Relaxed structures from a DFT study of interstitial Ta in La2O3 (Ia-3)

They can include metastable forms and reference structures, such as a clean host or a free molecule. Learned potentials proposed many of the starting structures, and made any amorphous part.

A periodic cell (La64O96Ta, charge -1), relaxed in r2SCAN:
161
Lattice="-11.3787 -11.3787 0 -11.3787 0 -11.3787 0 -11.3787 -11.3787" pbc="T T T"
La -17.028 -17.038 -22.731
La -11.409 -11.405 -22.718
O -12.977 -12.898 -21.427
O -18.524 -18.212 -21.167
O -15.738 -15.47 -21.237
La -14.482 -17.17 -19.907
Ta -14.223 -14.223 -19.913
La -13.965 -11.276 -19.918
La -17.169 -14.217 -19.655
La -11.381 -8.537 -19.581
O -15.547 -12.708 -18.667
O -9.922 -10.234 -18.66
O -18.579 -15.963 -18.62
O -12.707 -12.976 -18.589
O -18.242 -21.167 -18.536
O -15.911 -18.689 -18.502
O -15.468 -15.547 -18.398
O -21.193 -18.536 -18.226
O -12.929 -9.867 -18.173
La -17.08 -22.75 -17.083
La -11.389 -17.057 -17.078
La -17.038 -17.04 -17.107
La -19.909 -14.555 -17.071
La -17.04 -11.418 -17.1
La -11.414 -11.407 -17.096
La -8.55 -8.861 -17.076
La -14.211 -19.602 -17.046
La -14.214 -13.964 -16.967
O -15.508 -21.288 -15.924
O -18.645 -18.512 -15.938
O -9.793 -12.849 -15.92
O -15.478 -9.922 -15.923
O -12.929 -15.653 -15.821
O -12.533 -18.674 -15.581
O -18.213 -15.476 -15.613
O -15.961 -12.93 -15.558
O -10.247 -9.801 -15.622
O -12.537 -7.253 -15.599
O -15.597 -18.215 -15.483
O -21.289 -15.91 -15.504
O -9.893 -15.914 -15.46
O -7.171 -10.207 -15.499
O -12.811 -12.535 -15.447
La -17.082 -19.895 -14.571
La -11.356 -14.235 -14.533
La -19.585 -17.06 -14.241
La -13.883 -17.09 -14.197
La -14.554 -11.379 -14.227
La -8.881 -11.364 -14.239
La -3.185 -11.352 -14.249
La -13.892 -5.686 -14.22
La -11.366 -19.927 -13.872
La -17.075 -14.214 -13.886
La -5.707 -14.207 -13.915
La -11.386 -8.516 -13.895
O -12.851 -21.606 -12.961
O -15.601 -15.904 -12.962
O -7.173 -12.53 -12.987
O -12.847 -10.203 -12.968
O -9.933 -6.819 -12.955
O -9.897 -18.236 -12.949
O -18.538 -12.535 -12.946
O -4.537 -9.771 -12.862
O -6.861 -7.259 -12.86
O -12.483 -4.137 -12.889
O -12.52 -15.485 -12.812
O -21.612 -12.968 -12.834
O -10.234 -12.939 -12.847
O -15.911 -9.811 -12.849
O -18.657 -15.598 -12.554
O -4.137 -12.791 -12.625
O -12.943 -18.535 -12.521
O -7.271 -15.594 -12.529
O -15.475 -12.842 -12.528
O -9.809 -9.897 -12.549
O -12.97 -7.144 -12.523
La -14.229 -3.101 -11.48
La -8.52 -19.581 -11.373
La -17.076 -17.053 -11.39
La -11.37 -17.073 -11.367
La -14.219 -14.553 -11.377
La -19.915 -13.891 -11.378
La -8.56 -13.882 -11.404
La -17.06 -11.386 -11.372
La -11.394 -11.367 -11.385
La -5.679 -11.388 -11.368
La -14.232 -8.871 -11.386
La -2.861 -8.842 -11.396
La -8.552 -8.185 -11.393
La -11.407 -5.65 -11.348
O -15.517 -7.201 -10.272
O -9.796 -15.6 -10.218
O -12.972 -12.838 -10.219
O -18.635 -9.908 -10.223
O -7.298 -9.895 -10.226
O -4.113 -7.122 -10.237
O -9.758 -4.255 -10.221
O -6.936 -12.931 -9.965
O -10.207 -18.657 -9.911
O -15.91 -15.477 -9.918
O -18.216 -12.97 -9.915
O -12.544 -9.795 -9.91
O -1.158 -9.757 -9.944
O -10.232 -7.275 -9.907
O -12.841 -15.91 -9.788
O -9.947 -12.52 -9.801
O -15.605 -10.231 -9.787
O -4.276 -10.132 -9.825
O -7.16 -6.833 -9.817
O -12.9 -4.359 -9.779
O -9.867 -1.106 -9.828
La -11.38 -14.218 -8.867
La -17.068 -8.531 -8.866
La -5.717 -8.508 -8.874
La -11.277 -2.85 -8.792
La -8.873 -17.075 -8.529
La -19.574 -11.37 -8.543
La -13.894 -11.379 -8.528
La -8.226 -11.361 -8.549
La -8.845 -5.71 -8.522
La -3.178 -5.69 -8.538
La -11.357 -8.559 -8.194
La -5.688 -2.85 -8.204
O -15.607 -12.538 -7.279
O -9.912 -10.236 -7.255
O -1.466 -6.838 -7.282
O -7.122 -4.548 -7.271
O -10.229 -15.475 -7.156
O -6.84 -9.795 -7.162
O -4.528 -7.273 -7.156
O -12.794 -6.934 -7.239
O -12.537 -12.97 -7.15
O -10.133 -4.138 -7.104
O -7.273 -1.468 -6.854
O -7.31 -12.813 -6.848
O -12.96 -9.944 -6.829
O -9.772 -7.174 -6.844
O -4.097 -4.228 -6.847
La -11.39 -17.057 -5.701
La -14.228 -13.891 -5.689
La -11.373 -11.39 -5.681
La -8.52 -8.884 -5.677
La -2.838 -8.195 -5.681
La -5.678 -5.698 -5.684
La -8.507 -3.184 -5.667
O -9.79 -12.846 -4.517
O -7.261 -7.17 -4.521
O -1.592 -4.223 -4.54
O -4.548 -1.578 -4.256
O -10.211 -9.808 -4.208
O -6.832 -4.124 -4.222
O -12.846 -12.539 -4.105
O -7.136 -10.249 -4.116
O -4.223 -6.862 -4.1
La -11.371 -14.229 -3.183
La -5.684 -8.548 -3.176
La -8.865 -11.384 -2.831
La -8.183 -5.702 -2.83
O -4.254 -4.53 -1.621
O -6.819 -7.264 -1.447
O -9.803 -9.933 -1.13

A periodic cell (La64O96Ta, charge +5), relaxed in r2SCAN:
161
Lattice="-11.3787 -11.3787 0 -11.3787 0 -11.3787 0 -11.3787 -11.3787" pbc="T T T"
O -13.456 -12.957 -21.261
O -18.515 -18.174 -21.209
O -15.573 -14.991 -21.18
Ta -14.224 -14.224 -19.912
La -11.337 -8.517 -19.556
O -15.49 -12.875 -19.145
O -18.516 -15.988 -18.623
O -14.989 -15.492 -18.564
O -12.875 -13.457 -18.644
O -9.932 -10.273 -18.618
O -18.243 -21.142 -18.549
O -15.857 -18.638 -18.543
O -21.181 -18.558 -18.222
O -12.933 -9.931 -18.148
La -8.529 -8.876 -17.07
La -14.192 -19.634 -17.018
La -17.101 -17.152 -17.019
La -19.93 -14.579 -17.027
La -11.329 -11.346 -16.984
La -14.249 -14.005 -16.707
O -18.62 -18.518 -15.951
O -15.52 -9.932 -15.962
O -15.504 -21.283 -15.92
O -9.801 -12.841 -15.903
O -12.97 -15.647 -15.817
O -12.526 -18.652 -15.604
O -18.174 -15.518 -15.621
O -15.989 -12.935 -15.621
O -10.262 -9.828 -15.617
O -12.533 -7.265 -15.577
O -15.607 -18.232 -15.49
O -21.268 -15.914 -15.491
O -9.916 -15.922 -15.484
O -12.853 -12.59 -15.498
O -7.172 -10.201 -15.494
La -17.081 -19.928 -14.541
La -11.328 -14.256 -14.502
La -3.167 -11.339 -14.286
La -19.571 -17.065 -14.219
La -13.902 -17.105 -14.159
La -8.851 -11.366 -14.208
La -14.578 -11.338 -14.209
La -13.868 -5.731 -14.239
La -11.369 -19.895 -13.905
La -17.093 -14.217 -13.864
La -5.739 -14.189 -13.947
La -11.38 -8.538 -13.882
O -12.841 -21.59 -12.954
O -9.897 -18.244 -12.955
O -15.61 -15.889 -12.979
O -18.559 -12.532 -12.955
O -7.15 -12.523 -12.963
O -12.859 -10.202 -12.994
O -10.23 -12.943 -12.853
O -15.914 -9.803 -12.87
O -6.866 -7.263 -12.861
O -9.928 -6.805 -12.929
O -12.518 -15.499 -12.818
O -21.652 -12.928 -12.825
O -4.545 -9.794 -12.84
O -12.458 -4.136 -12.826
O -18.683 -15.586 -12.553
O -15.488 -12.824 -12.565
O -4.096 -12.802 -12.63
O -9.802 -9.897 -12.556
O -12.945 -18.54 -12.525
O -7.264 -15.604 -12.546
O -12.928 -7.137 -12.485
La -11.345 -22.673 -11.427
La -8.54 -19.572 -11.378
La -11.376 -17.064 -11.358
La -17.064 -17.044 -11.38
La -14.213 -14.539 -11.373
La -19.898 -13.867 -11.419
La -8.597 -13.902 -11.418
La -17.065 -11.383 -11.375
La -11.402 -11.376 -11.376
La -5.699 -11.369 -11.388
La -14.229 -8.892 -11.403
La -2.879 -8.81 -11.428
La -8.517 -8.216 -11.392
La -11.295 -5.74 -11.41
O -15.513 -7.137 -10.299
O -9.776 -15.61 -10.2
O -12.97 -12.831 -10.213
O -18.645 -9.888 -10.226
O -7.274 -9.918 -10.235
O -4.123 -7.128 -10.237
O -9.809 -4.215 -10.167
O -6.941 -12.972 -9.956
O -10.204 -18.683 -9.899
O -15.902 -15.477 -9.926
O -18.255 -12.959 -9.932
O -12.558 -9.778 -9.92
O -1.211 -9.807 -9.905
O -10.213 -7.268 -9.917
O -12.83 -15.904 -9.787
O -9.94 -12.52 -9.812
O -15.623 -10.194 -9.799
O -4.267 -10.128 -9.784
O -7.163 -6.837 -9.813
O -9.932 -1.08 -9.822
O -12.956 -4.194 -9.3
La -17.109 -8.551 -8.891
La -5.729 -8.471 -8.856
La -11.383 -14.216 -8.849
La -11.019 -2.82 -8.752
La -8.258 -11.329 -8.568
La -14.442 -6.05 -8.56
La -8.89 -17.093 -8.529
La -19.555 -11.354 -8.539
La -13.909 -11.385 -8.524
La -2.621 -11.02 -8.509
La -8.813 -5.74 -8.502
La -3.16 -5.685 -8.54
La -6.049 -14.248 -8.311
La -11.342 -8.598 -8.213
La -5.683 -2.855 -8.219
O -15.615 -12.545 -7.279
O -9.908 -10.233 -7.256
O -12.799 -6.941 -7.281
O -1.446 -6.876 -7.268
O -7.128 -4.55 -7.259
O -6.856 -9.803 -7.152
O -10.192 -15.49 -7.136
O -12.542 -12.971 -7.14
O -4.511 -7.293 -7.147
O -10.127 -4.099 -7.11
O -7.262 -12.853 -6.9
O -4.097 -4.239 -6.853
O -7.29 -1.459 -6.869
O -12.948 -9.939 -6.829
O -9.795 -7.153 -6.836
La -11.383 -17.064 -5.694
La -14.231 -13.909 -5.694
La -17.07 -11.382 -5.714
La -11.384 -11.4 -5.687
La -5.775 -11.33 -5.656
La -8.552 -8.853 -5.679
La -2.839 -8.178 -5.664
La -11.365 -5.703 -5.676
La -5.668 -5.693 -5.694
La -8.469 -3.166 -5.653
O -9.766 -12.86 -4.513
O -7.267 -7.171 -4.514
O -1.579 -4.243 -4.502
O -4.548 -1.567 -4.251
O -10.204 -9.803 -4.208
O -6.836 -4.123 -4.218
O -12.837 -12.556 -4.086
O -7.141 -10.261 -4.14
O -4.21 -6.866 -4.075
La -11.355 -14.228 -3.201
La -5.689 -8.529 -3.186
La -8.876 -11.38 -2.85
La -8.216 -5.699 -2.863
O -4.216 -4.479 -1.572
O -6.807 -7.239 -1.452
O -9.828 -9.928 -1.118
La -2.819 -3.068 -0.359
La -5.738 -5.723 -0.085

A periodic cell (La64O96Ta, atomic moments summing to 0.6 μB), relaxed in r2SCAN:
161
Lattice="-11.3787 -11.3787 0 -11.3787 0 -11.3787 0 -11.3787 -11.3787" pbc="T T T"
La -17.04 -17.03 -22.741
La -11.416 -11.396 -22.73
O -13.051 -12.899 -21.401
O -18.523 -18.203 -21.172
O -15.71 -15.396 -21.239
La -14.495 -17.208 -19.93
Ta -14.221 -14.226 -19.911
La -13.945 -11.243 -19.892
La -17.203 -14.245 -19.636
La -11.369 -8.533 -19.578
O -15.548 -12.735 -18.74
O -9.924 -10.243 -18.654
O -18.564 -15.967 -18.611
O -12.731 -13.054 -18.583
O -18.246 -21.167 -18.538
O -15.904 -18.691 -18.511
O -15.392 -15.554 -18.421
O -21.189 -18.538 -18.225
O -12.921 -9.882 -18.169
La -17.031 -17.054 -17.095
La -19.914 -14.558 -17.06
La -17.051 -11.407 -17.106
La -11.405 -11.417 -17.082
La -8.55 -8.866 -17.074
La -14.207 -19.604 -17.046
La -14.242 -13.951 -16.929
O -15.504 -21.288 -15.922
O -18.634 -18.511 -15.945
O -9.797 -12.854 -15.919
O -15.483 -9.923 -15.932
O -12.934 -15.649 -15.848
O -12.527 -18.674 -15.582
O -18.204 -15.482 -15.615
O -15.964 -12.922 -15.572
O -10.255 -9.814 -15.625
O -12.536 -7.256 -15.598
O -15.593 -18.217 -15.487
O -21.287 -15.911 -15.501
O -9.892 -15.92 -15.462
O -7.172 -10.205 -15.497
O -12.821 -12.542 -15.446
La -17.081 -19.897 -14.572
La -11.355 -14.24 -14.533
La -19.581 -17.062 -14.24
La -13.883 -17.089 -14.198
La -14.557 -11.368 -14.222
La -8.882 -11.367 -14.239
La -3.185 -11.355 -14.248
La -13.888 -5.698 -14.225
La -11.368 -19.928 -13.871
La -17.077 -14.216 -13.885
La -5.706 -14.205 -13.915
La -11.384 -8.518 -13.893
O -12.855 -21.607 -12.957
O -9.896 -18.24 -12.952
O -15.6 -15.903 -12.967
O -7.169 -12.525 -12.984
O -12.848 -10.2 -12.969
O -18.54 -12.535 -12.95
O -15.911 -9.808 -12.852
O -4.543 -9.774 -12.86
O -6.863 -7.261 -12.861
O -9.935 -6.813 -12.944
O -12.478 -4.147 -12.875
O -12.521 -15.49 -12.82
O -21.621 -12.964 -12.834
O -10.231 -12.944 -12.847
O -18.656 -15.598 -12.557
O -4.126 -12.8 -12.598
O -9.806 -9.897 -12.553
O -12.946 -18.536 -12.522
O -7.266 -15.591 -12.529
O -15.478 -12.839 -12.534
O -12.963 -7.144 -12.516
La -14.201 -3.123 -11.515
La -8.521 -19.578 -11.374
La -17.073 -17.053 -11.39
La -11.37 -17.072 -11.367
La -14.216 -14.552 -11.379
La -19.91 -13.89 -11.389
La -8.558 -13.883 -11.401
La -17.062 -11.385 -11.373
La -11.394 -11.368 -11.385
La -5.695 -11.372 -11.385
La -14.231 -8.872 -11.389
La -2.863 -8.843 -11.396
La -8.549 -8.187 -11.392
La -11.392 -5.663 -11.341
O -15.525 -7.186 -10.275
O -9.791 -15.6 -10.216
O -12.969 -12.837 -10.219
O -18.639 -9.906 -10.223
O -7.295 -9.899 -10.233
O -4.116 -7.132 -10.235
O -9.756 -4.247 -10.215
O -6.907 -12.941 -9.957
O -10.204 -18.657 -9.909
O -15.908 -15.479 -9.921
O -18.222 -12.968 -9.918
O -12.544 -9.79 -9.912
O -1.162 -9.758 -9.935
O -10.229 -7.272 -9.905
O -12.838 -15.909 -9.79
O -9.938 -12.523 -9.804
O -15.607 -10.224 -9.79
O -4.268 -10.161 -9.816
O -7.159 -6.836 -9.815
O -9.882 -1.104 -9.836
O -12.893 -4.337 -9.705
La -11.379 -14.218 -8.865
La -17.078 -8.536 -8.869
La -5.714 -8.51 -8.874
La -11.239 -2.827 -8.807
La -8.225 -11.362 -8.552
La -8.874 -17.078 -8.529
La -19.574 -11.369 -8.543
La -13.894 -11.378 -8.528
La -8.843 -5.712 -8.518
La -3.175 -5.69 -8.54
La -11.357 -8.559 -8.194
La -5.687 -2.851 -8.207
O -15.608 -12.538 -7.279
O -9.91 -10.236 -7.258
O -1.463 -6.845 -7.28
O -7.129 -4.546 -7.268
O -10.223 -15.478 -7.153
O -6.838 -9.801 -7.166
O -4.527 -7.278 -7.157
O -12.797 -6.91 -7.246
O -12.536 -12.968 -7.148
O -10.157 -4.134 -7.109
O -7.308 -12.824 -6.853
O -7.276 -1.468 -6.856
O -12.955 -9.937 -6.833
O -9.771 -7.175 -6.838
O -4.097 -4.231 -6.849
La -11.389 -17.058 -5.7
La -14.228 -13.892 -5.689
La -17.078 -11.374 -5.705
La -11.374 -11.39 -5.681
La -8.518 -8.887 -5.679
La -2.84 -8.194 -5.68
La -11.365 -5.703 -5.676
La -5.677 -5.697 -5.687
La -8.507 -3.184 -5.67
O -9.79 -12.848 -4.514
O -7.263 -7.171 -4.518
O -1.59 -4.226 -4.534
O -10.207 -9.805 -4.207
O -6.832 -4.121 -4.222
O -4.545 -1.575 -4.248
O -12.846 -12.54 -4.101
O -7.132 -10.257 -4.127
O -4.221 -6.864 -4.101
La -11.369 -14.228 -3.185
La -5.685 -8.546 -3.18
La -8.868 -11.384 -2.832
La -8.181 -5.699 -2.829
O -4.244 -4.526 -1.62
O -6.811 -7.252 -1.444
O -9.814 -9.936 -1.122

A periodic cell (La64O96Ta, charge +2, atomic moments summing to 2.1 μB), relaxed in r2SCAN:
161
Lattice="-11.3787 -11.3787 0 -11.3787 0 -11.3787 0 -11.3787 -11.3787" pbc="T T T"
O -13.119 -12.916 -21.362
O -18.518 -18.193 -21.179
O -15.672 -15.329 -21.218
La -14.5 -17.269 -19.934
Ta -14.224 -14.223 -19.912
La -13.95 -11.176 -19.89
La -17.269 -14.245 -19.638
La -11.359 -8.524 -19.57
O -15.53 -12.774 -18.806
O -18.546 -15.955 -18.621
O -12.775 -13.116 -18.607
O -9.926 -10.253 -18.648
O -18.244 -21.162 -18.541
O -15.891 -18.664 -18.526
O -15.33 -15.529 -18.463
O -21.186 -18.543 -18.225
O -12.933 -9.899 -18.179
La -17.055 -17.075 -17.065
La -11.376 -11.391 -17.061
La -8.542 -8.868 -17.075
La -14.205 -19.611 -17.042
La -19.923 -14.565 -17.048
La -14.245 -13.946 -16.866
O -18.625 -18.506 -15.954
O -15.501 -21.282 -15.92
O -12.958 -15.636 -15.852
O -9.805 -12.847 -15.921
O -15.49 -9.926 -15.94
O -12.529 -18.664 -15.593
O -18.194 -15.488 -15.616
O -15.957 -12.932 -15.589
O -10.265 -9.822 -15.629
O -12.537 -7.261 -15.591
O -15.599 -18.215 -15.493
O -21.281 -15.912 -15.497
O -9.902 -15.919 -15.471
O -12.837 -12.556 -15.471
O -7.174 -10.202 -15.496
La -17.081 -19.907 -14.564
La -11.35 -14.242 -14.525
La -3.178 -11.347 -14.26
La -19.578 -17.061 -14.23
La -13.889 -17.09 -14.186
La -14.565 -11.36 -14.212
La -8.874 -11.366 -14.228
La -13.881 -5.709 -14.233
La -11.368 -19.916 -13.88
La -17.078 -14.214 -13.875
La -5.71 -14.201 -13.922
La -11.385 -8.526 -13.888
O -9.893 -18.241 -12.953
O -15.605 -15.899 -12.968
O -7.16 -12.526 -12.977
O -12.853 -10.202 -12.973
O -12.847 -21.607 -12.948
O -10.23 -12.945 -12.852
O -18.545 -12.532 -12.949
O -15.913 -9.807 -12.856
O -6.865 -7.261 -12.862
O -9.94 -6.803 -12.934
O -12.49 -4.134 -12.858
O -12.524 -15.491 -12.823
O -21.633 -12.956 -12.83
O -4.541 -9.78 -12.85
O -18.663 -15.592 -12.554
O -4.104 -12.806 -12.594
O -9.805 -9.894 -12.554
O -12.949 -18.541 -12.525
O -7.258 -15.598 -12.529
O -15.481 -12.834 -12.542
O -12.959 -7.142 -12.503
La -14.201 -3.119 -11.579
La -8.526 -19.574 -11.373
La -17.071 -17.052 -11.382
La -11.378 -17.069 -11.367
La -5.69 -17.053 -11.387
La -14.218 -14.546 -11.374
La -19.902 -13.879 -11.396
La -8.57 -13.89 -11.408
La -17.058 -11.387 -11.369
La -11.394 -11.373 -11.381
La -5.697 -11.37 -11.386
La -0.014 -11.368 -11.378
La -14.233 -8.883 -11.388
La -2.866 -8.834 -11.4
La -8.54 -8.192 -11.391
La -11.372 -5.691 -11.366
O -15.515 -7.169 -10.266
O -9.79 -15.606 -10.214
O -12.968 -12.834 -10.216
O -18.64 -9.901 -10.224
O -7.289 -9.908 -10.23
O -4.119 -7.135 -10.231
O -9.783 -4.229 -10.201
O -10.203 -18.663 -9.906
O -15.907 -15.48 -9.919
O -18.23 -12.965 -9.922
O -6.905 -12.962 -9.949
O -12.547 -9.788 -9.916
O -1.179 -9.781 -9.917
O -10.232 -7.262 -9.91
O -12.838 -15.908 -9.79
O -9.933 -12.525 -9.808
O -15.613 -10.216 -9.79
O -4.261 -10.163 -9.794
O -7.164 -6.837 -9.81
O -9.899 -1.111 -9.824
O -12.918 -4.293 -9.641
La -11.381 -14.218 -8.862
La -17.087 -8.545 -8.874
La -5.718 -8.498 -8.867
La -11.178 -2.822 -8.811
La -8.233 -11.357 -8.554
La -8.879 -17.077 -8.528
La -19.564 -11.368 -8.543
La -13.898 -11.378 -8.526
La -8.836 -5.716 -8.515
La -3.173 -5.686 -8.536
La -11.356 -8.569 -8.2
La -5.687 -2.851 -8.208
O -15.609 -12.539 -7.277
O -9.908 -10.233 -7.261
O -12.809 -6.903 -7.269
O -1.458 -6.853 -7.276
O -7.134 -4.545 -7.264
O -6.841 -9.806 -7.158
O -4.525 -7.28 -7.151
O -10.215 -15.482 -7.148
O -12.537 -12.966 -7.147
O -10.163 -4.109 -7.121
O -7.284 -12.839 -6.866
O -7.278 -1.463 -6.857
O -12.952 -9.931 -6.832
O -9.782 -7.163 -6.839
O -4.101 -4.23 -6.847
La -11.39 -17.058 -5.698
La -14.227 -13.894 -5.691
La -17.073 -11.376 -5.704
La -11.378 -11.389 -5.685
La -5.698 -11.374 -5.703
La -8.534 -8.878 -5.679
La -2.84 -8.187 -5.679
La -11.367 -5.7 -5.677
La -5.678 -5.694 -5.689
La -8.496 -3.178 -5.667
O -9.784 -12.851 -4.514
O -7.266 -7.174 -4.515
O -1.589 -4.231 -4.525
O -10.205 -9.805 -4.203
O -6.834 -4.118 -4.218
O -4.542 -1.57 -4.243
O -12.841 -12.542 -4.098
O -7.133 -10.265 -4.136
O -4.219 -6.866 -4.092
La -11.368 -14.23 -3.194
La -5.688 -8.542 -3.18
La -8.87 -11.384 -2.837
La -8.189 -5.699 -2.841
O -4.228 -4.511 -1.597
O -6.801 -7.243 -1.44
O -9.822 -9.938 -1.112

A periodic cell (La64O96Ta, charge +4, atomic moments summing to 0.7 μB), relaxed in r2SCAN:
161
Lattice="-11.3787 -11.3787 0 -11.3787 0 -11.3787 0 -11.3787 -11.3787" pbc="T T T"
O -13.319 -12.906 -21.273
O -18.52 -18.178 -21.196
O -15.634 -15.124 -21.172
Ta -14.223 -14.221 -19.911
La -11.338 -8.508 -19.554
O -15.502 -12.857 -19.196
O -12.811 -13.32 -18.652
O -18.548 -15.994 -18.604
O -9.924 -10.265 -18.634
O -18.24 -21.152 -18.548
O -15.874 -18.673 -18.529
O -15.127 -15.536 -18.55
O -21.186 -18.55 -18.213
O -12.924 -9.911 -18.148
La -8.529 -8.872 -17.073
La -14.188 -19.633 -17.021
La -17.074 -17.123 -17.036
La -19.935 -14.576 -17.024
La -11.339 -11.363 -17.014
La -14.23 -13.983 -16.814
O -18.61 -18.513 -15.958
O -15.518 -9.932 -15.965
O -15.496 -21.29 -15.913
O -12.967 -15.631 -15.853
O -9.796 -12.842 -15.913
O -12.517 -18.645 -15.608
O -18.182 -15.513 -15.621
O -15.97 -12.939 -15.646
O -10.262 -9.827 -15.625
O -12.536 -7.258 -15.573
O -15.599 -18.233 -15.491
O -21.276 -15.911 -15.48
O -9.914 -15.924 -15.488
O -12.845 -12.574 -15.497
O -7.17 -10.201 -15.499
La -17.078 -19.924 -14.551
La -11.338 -14.246 -14.522
La -3.171 -11.351 -14.267
La -19.565 -17.066 -14.227
La -13.895 -17.089 -14.184
La -8.855 -11.365 -14.218
La -14.571 -11.349 -14.227
La -13.876 -5.717 -14.219
La -11.369 -19.899 -13.9
La -17.082 -14.217 -13.885
La -5.723 -14.198 -13.928
La -11.383 -8.536 -13.888
O -12.847 -21.589 -12.955
O -9.897 -18.243 -12.954
O -15.607 -15.892 -12.982
O -18.55 -12.531 -12.966
O -7.15 -12.52 -12.966
O -12.856 -10.204 -12.997
O -10.232 -12.941 -12.86
O -15.913 -9.808 -12.875
O -6.864 -7.266 -12.862
O -9.928 -6.803 -12.929
O -12.517 -15.493 -12.83
O -21.645 -12.93 -12.824
O -4.55 -9.798 -12.842
O -12.477 -4.127 -12.8
O -18.67 -15.589 -12.562
O -15.481 -12.831 -12.576
O -4.096 -12.813 -12.596
O -9.802 -9.896 -12.559
O -12.948 -18.531 -12.538
O -7.266 -15.603 -12.54
O -12.93 -7.138 -12.483
La -11.371 -22.694 -11.409
La -8.538 -19.57 -11.377
La -11.375 -17.063 -11.365
La -17.064 -17.043 -11.385
La -14.212 -14.543 -11.38
La -19.891 -13.869 -11.424
La -8.593 -13.897 -11.42
La -17.055 -11.387 -11.383
La -11.401 -11.377 -11.382
La -5.693 -11.375 -11.376
La -14.228 -8.895 -11.407
La -2.88 -8.807 -11.428
La -8.518 -8.214 -11.392
La -11.298 -5.732 -11.407
O -15.521 -7.156 -10.3
O -9.78 -15.606 -10.203
O -12.971 -12.833 -10.218
O -18.639 -9.894 -10.234
O -7.275 -9.919 -10.23
O -4.123 -7.124 -10.236
O -9.809 -4.208 -10.181
O -6.939 -12.983 -9.954
O -10.206 -18.673 -9.901
O -15.902 -15.475 -9.929
O -18.239 -12.962 -9.936
O -12.556 -9.783 -9.923
O -1.195 -9.769 -9.917
O -10.212 -7.265 -9.918
O -12.831 -15.906 -9.795
O -9.942 -12.52 -9.814
O -15.618 -10.205 -9.802
O -4.254 -10.126 -9.794
O -7.162 -6.837 -9.813
O -9.897 -1.073 -9.844
O -12.946 -4.207 -9.25
La -11.384 -14.216 -8.854
La -17.109 -8.556 -8.892
La -5.72 -8.479 -8.858
La -11.044 -2.778 -8.761
La -8.249 -11.345 -8.564
La -8.897 -17.092 -8.525
La -19.548 -11.354 -8.544
La -13.904 -11.387 -8.527
La -2.579 -11.046 -8.519
La -14.494 -6.015 -8.548
La -8.819 -5.723 -8.511
La -3.162 -5.682 -8.542
La -6.024 -14.289 -8.309
La -11.351 -8.587 -8.215
La -5.679 -2.853 -8.218
O -15.611 -12.542 -7.275
O -9.908 -10.23 -7.261
O -12.815 -6.939 -7.279
O -1.45 -6.861 -7.263
O -7.124 -4.549 -7.261
O -6.857 -9.805 -7.155
O -10.206 -15.485 -7.135
O -12.541 -12.971 -7.141
O -4.512 -7.287 -7.147
O -10.127 -4.085 -7.119
O -7.261 -12.86 -6.891
O -4.094 -4.235 -6.85
O -7.282 -1.462 -6.869
O -12.946 -9.941 -6.833
O -9.793 -7.149 -6.845
La -14.229 -13.903 -5.689
La -17.067 -11.382 -5.708
La -11.381 -11.4 -5.686
La -5.771 -11.337 -5.664
La -8.551 -8.853 -5.683
La -2.84 -8.175 -5.661
La -11.372 -5.691 -5.697
La -5.668 -5.692 -5.69
La -0.012 -5.677 -5.683
La -8.472 -3.169 -5.655
O -9.775 -12.856 -4.506
O -7.268 -7.171 -4.514
O -1.585 -4.234 -4.491
O -10.204 -9.799 -4.211
O -6.832 -4.123 -4.214
O -4.546 -1.571 -4.242
O -12.837 -12.55 -4.088
O -7.142 -10.264 -4.142
O -4.212 -6.862 -4.072
La -11.365 -14.224 -3.181
La -5.687 -8.53 -3.184
La -8.21 -5.698 -2.856
La -8.884 -11.378 -2.841
O -4.219 -4.491 -1.571
O -6.805 -7.239 -1.447
O -9.835 -9.928 -1.113
La -2.836 -3.081 -0.25
La -5.726 -5.705 -0.059

A periodic cell (La32O48Ta, charge +3, atomic moments summing to 1.5 μB), relaxed in r2SCAN with forces of up to 0.11 eV/Å left:
81
Lattice="0 0 -11.3787 0 11.3787 0 11.3787 0 0" pbc="T T T"
La 8.536 2.508 -11.368
O 4.058 1.483 -10.21
O 1.564 7.161 -10.239
O 9.759 9.888 -10.242
O 4.512 9.847 -9.954
O 10.194 1.573 -9.923
O 1.127 4.118 -9.933
O 7.156 4.356 -9.937
O 9.966 6.93 -9.899
O 6.527 7.069 -9.859
O 7.154 1.088 -9.841
O 1.446 10.217 -9.822
O 4.357 4.664 -9.602
La 0.013 8.581 -8.884
La 5.673 2.597 -8.849
La 2.352 5.675 -8.541
Ta 5.798 5.675 -8.54
La 8.643 5.681 -8.539
La 3.105 11.366 -8.541
La 8.87 11.363 -8.541
La 0.013 2.773 -8.199
La 5.672 8.755 -8.233
O 4.357 6.686 -7.484
O 1.444 1.136 -7.259
O 6.528 4.282 -7.221
O 9.964 4.425 -7.183
O 10.197 9.78 -7.158
O 7.153 10.259 -7.244
O 4.514 1.502 -7.129
O 7.152 6.997 -7.142
O 1.127 7.235 -7.15
O 4.058 9.867 -6.874
O 9.759 1.464 -6.842
O 1.562 4.191 -6.842
La 11.341 0.01 -5.677
La 2.844 2.513 -5.685
La 8.503 3.138 -5.669
La 2.76 8.229 -5.681
La 8.539 8.847 -5.714
La 0.025 5.624 -5.619
La 5.65 11.339 -5.632
La 5.725 5.772 -5.428
O 9.74 7.102 -4.591
O 1.559 9.895 -4.554
O 7.246 1.446 -4.542
O 4.109 4.262 -4.519
O 1.145 1.583 -4.223
O 10.148 4.036 -4.221
O 4.435 7.338 -4.236
O 6.855 9.735 -4.246
O 4.203 1.146 -4.092
O 7.142 4.497 -4.063
O 1.412 6.853 -4.086
O 9.86 10.187 -4.146
La 5.654 2.79 -3.174
La 11.335 8.547 -3.186
La 3.092 5.674 -2.856
La 2.478 11.365 -2.851
La 8.194 11.369 -2.855
La 8.874 5.674 -2.849
La 11.33 2.802 -2.519
La 5.651 8.561 -2.532
O 9.859 1.163 -1.554
O 1.411 4.498 -1.622
O 7.141 6.857 -1.643
O 4.202 10.206 -1.612
O 6.851 1.615 -1.456
O 4.431 4.011 -1.472
O 10.146 7.32 -1.484
O 1.141 9.771 -1.481
O 1.558 1.459 -1.153
O 4.106 7.086 -1.189
O 7.249 9.907 -1.167
O 9.743 4.25 -1.109
La 5.721 5.579 -0.277
La 5.648 0.008 -0.072
La 0.027 5.729 -0.086
La 2.759 3.122 -0.021
La 8.502 8.211 -0.037
La 2.842 8.837 -0.022
La 11.345 11.346 -0.022
